Calculated properties

crystal & space group & case & theory & remark & result & observed \\
\hline
Hf$_{2}$Al & I4/mcm & - & HSE06 hybrid DFT & - & near-Fermi-level density of states (DOS, window half-width ≈ 0.4 eV) 0.748 states/eV per atom & - \\
CuAl4Si & R-3m & - & r2SCAN meta-GGA & - & phonon-limited basal-plane resistivity at 300 K 10.39 micro-ohm cm; phonon resistivity ρ$_{ph}$ parallel to c at T = 300 K 24.72 micro-ohm cm; λ 0.459; electron mean free path λ (300 K) 10.25 nm & - \\
RuIr$_{7}$ & Fm-3m & - & revTPSS & - & near-Fermi-level density of states (DOS, window half-width ≈ 0.2 eV) 0.853 states/eV per atom & - \\
Na2PbBr4 & Cmmm & - & DFT (PBEsol) & - & harmonic average of the effective mass of holes over crystal directions 1.282 m_0; Voigt–Reuss–Hill shear modulus 7.55 GPa; modulus of elasticity (Hill average) 18.92 GPa; polycrystalline Poisson's ratio ν (Hill average) 0.254; v$_{L}$ (polycrystal) 2.284 km/s & - \\
AgBSe$_{2}$ & Cc & P = 2 GPa & r2SCAN meta-GGA & - & longest Ag–neighbour distance in the first coordination sphere 2.739 Å; volume strain ε$_{V}$ -9.163 % & - \\
RbGe$_{2}$N$_{2}$I$_{3}$ & Pmmn & - & DFT-LDA & doubtful: it includes the strain energy of another functional's geometry & formation energy -0.23 eV/atom & - \\
Ba2PtSi & R3m & - & DFT (PBEsol) & - & formation energy -0.70 eV/atom & - \\
3R-molybdenum disulphide & R3m & ε = +2% along [1-100], all other strain components zero & r2SCAN+D3(BJ) & - & calculated energy gap 0.81 eV & - \\
CrVO4-type indium vanadate & - & uniaxial [100] strain of +1.6% & r2SCAN meta-GGA & - & atomic volume 13.6 Å³ per atom & unstrained InVO4 (Cmcm): volume = 13.53 Å³/atom (diffraction) \\
EuLiSF & P4/nmm & - & r2SCAN meta-GGA & - & formation energy -2.73 eV/atom & - \\
K2MgCdP2 & P-4m2 & on the lattice of K2MgCdAs2 & HSE06 hybrid DFT & - & calculated energy gap 1.52 eV & - \\
Sr3PBr3 & Pm-3m & - & TASK & - & electron effective mass 0.44 m_0 & - \\
Ca$_{2}$In$_{2}$S$_{5}$ & P-3m1 & (0001) in-plane biaxial strain of +0.8% & rVV10 & - & calculated lowest direct bandgap 0.411 eV & - \\
Pb$_{5}$HgSe$_{3}$Te$_{3}$ & P3m1 & - & DFT (PBEsol) & - & formation energy -0.36 eV/atom & - \\
LuMoO$_{4}$Br & P-1 & - & PET-MAD-S 1.6 (machine-learned potential) & without LO-TO splitting & ω$_{max}$(Γ) 918 cm-1 & - \\
ordered NbS$_{0.75}$Se$_{1.25}$ & P3m1 & uniaxial [1-100] strain of +2.4% & HSE06+D3(BJ) & - & atomic volume 20.0 Å³ per atom & - \\
YMoGa & P4/nmm & - & DFT (PBEsol) & - & net magnetization 0.18 Bohr magnetons per atom & - \\
CdSe & P3121 & - & rSCAN & - & atomic volume 25.4 Å³ per atom & CdSe (P63mc): volume = 28.05 Å³/atom (diffraction) \\
TiTaSi$_{2}$ & Immm & - & rev-vdW-DF2 & - & formation energy -0.37 eV/atom & - \\
SrAl & R-3m & - & r2SCAN meta-GGA & doubtful & resistivity ρ at 300 K 29.5 micro-ohm cm & - \\
orthorhombic Ga2Se3 & Imm2 & - & r2SCAN meta-GGA & - & atomic volume 25.3 Å³ per atom & Ga2Se3 (Cc): volume = 24.56 Å³/atom (diffraction) \\
KGeSb & R3m & - & HSE06 hybrid DFT & - & calculated energy gap 0.79 eV & - \\
BaMg$_{2}$H$_{6}$ & P4/mmm & - & PET-OMAD-S (machine-learned potential) & - & c$_{44}$ 14.14 GPa; polycrystalline Poisson's ratio ν (Hill average) 0.275; v$_{L}$ (polycrystal) 5.199 km/s; speed of sound (shear waves, polycrystal) 2.898 km/s; Debye characteristic temperature from elastic data 402.8 K & - \\
IrCuAl$_{2}$ & P6$_{3}$mc & - & LAK & - & near-Fermi-level density of states (DOS, window half-width ≈ 0.2 eV) 0.406 states/eV per atom & - \\
Zr2Ta2Rh & I4/mmm & - & DFT (PBEsol) & - & ρ$_{0λ}$ within the basal plane 7.360 10⁻¹⁶ Ω m²; c-axis resistivity–mean free path product 18.10 10⁻¹⁶ Ω m²; polycrystalline Poisson's ratio ν (Hill average) 0.349; v$_{L}$ (polycrystal) 4.526 km/s; speed of sound (shear waves, polycrystal) 2.181 km/s; Debye characteristic temperature from elastic data 277.6 K & - \\
BaRhIrSn2 & I-4m2 & - & r2SCAN meta-GGA & - & c-axis resistivity–mean free path product 21.70 10⁻¹⁶ Ω m² & - \\
C2S & Fddd & - & DFT (PBEsol) & - & Debye characteristic temperature from elastic data 542.1 K & - \\
Hf$_{2}$NbRu$_{2}$Cu & P4mm & - & DFT (PBEsol) & - & atomic volume 16.0 Å³ per atom & - \\
Sc2SSe2 & Immm & - & PET-MAD-S 1.6+D3(BJ) (machine-learned potential) & - & lowest optical-branch frequency at the BZ center (negative for an imaginary mode) 110.3 cm-1; isotropic average of the lattice thermal conductivity tensor at 300 K 9.615 W/(m K); isotopically pure lattice thermal conductivity κ$_{pure}$ at 300 K, averaged over x, y and z 9.795 W/(m K) & - \\
Sr$_{2}$Li$_{3}$Al$_{4}$Si & P-4m2 & - & r2SCAN meta-GGA & - & resistivity ρ at 300 K 47.8 micro-ohm cm & - \\
KSbS$_{2}$ & C2/c & uniaxial [010] strain of -0.75% & PET-MAD-S 1.6+D3(BJ) (machine-learned potential) & - & atomic volume 28.4 Å³ per atom & - \\
Ti$_{4}$Fe & I4/m & (001) in-plane biaxial strain of +0.8% & MACE-MPA-0 (machine-learned potential) & - & strain energy E$_{s}$ 1.327 meV per atom; ⟨σ$_{∥}$⟩ (tension positive) 1.736 GPa & - \\